{"compound": "(111)-oriented NiAs2 surface", "space_group": "Fm-3m", "system": "13.4 Å thick film", "method": "GGA-PBEsol", "workfunction [eV]": 4.83}
{"compound": "TiB", "space_group": "Pnma", "method": "GGA-PBE", "N(E) within ~0.2 eV of EF [states/eV per atom]": 0.499}
{"compound": "Li3Au", "space_group": "Fm-3m", "system": "neutral Au vacancy, 32-atom cell", "method": "rSCAN", "N(E) within ~0.4 eV of EF [states/eV per atom]": 0.326}
{"compound": "InGaS2", "space_group": "Pmn21", "method": "GGA-PBEsol", "harmonic mean of the directional hole effective masses [mₑ]": 0.482}
{"compound": "Mg6SbAs3", "space_group": "R-3m", "method": "r²SCAN", "volume per atom [Å³ per atom]": 24.6}
{"compound": "Ge3Si3N8", "space_group": "Pm", "method": "r²SCAN", "average distance from Ge to its 4 nearest neighbors [Å]": 1.815}
{"compound": "YP", "space_group": "Fm-3m", "system": "(001) surface, 16.8 Å film", "method": "rev-vdW-DF2", "workfunction [eV]": 4.48}
{"compound": "BiSbSe2Te", "space_group": "C2/m", "system": "2D sheet, 1 monolayer", "method": "PBE+D3(BJ)", "VBM depth below vacuum [eV]": 5.59}
{"compound": "Nb2Mo2Ge3Si5", "space_group": "Amm2", "system": "v_Ge^0 (site 3 of 3), periodic cell with 36 atoms", "method": "r²SCAN", "N(E) within ~0.4 eV of EF [states/eV per atom]": 0.360}
{"compound": "TiSiN2O", "space_group": "Cc", "method": "GGA-PBEsol", "shortest interatomic distance [Å]": 1.637}
{"compound": "Nb2W3S5Se5", "space_group": "Cm", "system": "sheet, 2 layers", "method": "optB88-vdW", "remark": "doubtful", "workfunction [eV]": 5.58}
{"compound": "LiPd2Sn", "space_group": "Fm-3m", "system": "neutral Pd vacancy, 32-atom cell", "method": "GGA-PBEsol", "N(E) within ~0.4 eV of EF [states/eV per atom]": 0.379}
{"compound": "calcite CaCO3", "space_group": "R-3c", "method": "PBEsol+D3", "volume per atom [Å³ per atom]": 12.0, "experiment": "volume 12.27 Å³/atom (diffraction)"}
{"compound": "YScSi2O7", "space_group": "C2", "system": "N_O (site 4 of 4), x_N = 7.14%", "method": "GGA-PBE", "calculated widest DOS gap near the Fermi level EF [eV]": 2.687, "calculated energy separation between the highest filled and lowest empty states [eV]": 1.338}
{"compound": "(0001)-oriented hcp Pd surface", "system": "11.4 Å thick film", "method": "PW91", "workfunction [eV]": 5.25, "experiment": "Pd (Fm-3m): work function 5.12 eV (given as chemical potential of solid metal)"}
{"compound": "BaPd2PAs", "space_group": "P4/mmm", "method": "GGA-PBEsol", "G_VRH [GPa]": 27.74, "Hill Young's modulus EH [GPa]": 73.17, "second-order elastic constant C11 [GPa]": 151.1, "second-order elastic constant C12 [GPa]": 31.76, "second-order elastic constant C13 [GPa]": 46.38, "second-order elastic constant C33 [GPa]": 77.76}